LiAlTe2 in I-42d was studied in HSE06, where its calculated min. direct gap equals 3.13 eV.

Sn2SeBr2 in R-3m was studied in HSE06, where its calculated min. direct gap equals 1.21 eV.

Within HSE06, NaUO<sub>3</sub>F in R3m is found to have a calculated min. direct gap of 3.80 eV.

Cs3VSe4 in Pnma was studied in HSE06, where its calculated min. direct gap equals 2.40 eV.

Within HSE06, Lu<sub>2</sub>UO<sub>6</sub> in Immm is found to have a calculated min. direct gap of 2.92 eV.

Within HSE06, SrMgZn4P4 in P21/m is found to have a calculated min. direct gap of 1.45 eV.

LuBiTe3 in R3m was studied in HSE06, where its calculated min. direct gap equals 1.46 eV.

Within HSE06, ZrTiO4 in Pc is found to have a calculated min. direct gap of 4.83 eV. In the lab, ZrTiO4 (alloy, Pbcn) shows a band gap of 3.65 eV (diffuse reflectance at room temperature).

Within HSE06, MgAl<sub>2</sub>S<sub>4</sub> in R-3m is found to have a calculated min. direct gap of 3.17 eV. Experiment gives MgAl2S4 (Pnma) an optical gap of 4.33 eV (at 13 K, by optical absorption, on a single crystal).

Within HSE06, FePSe in P21212 is found to have a calculated min. direct gap of 1.78 eV.

RbBiMo2O8 in C2/c was studied in r2SCAN+rVV10, where its calculated min. direct gap equals 2.79 eV.

Within HSE06, cubic Sr<sub>2</sub>MgWO<sub>6</sub> is found to have a calculated min. direct gap of 4.42 eV. Measurements on Sr2MgWO6 (I4/m) find an optical gap of 3.6 eV (at room temperature, from the onset of optical absorption).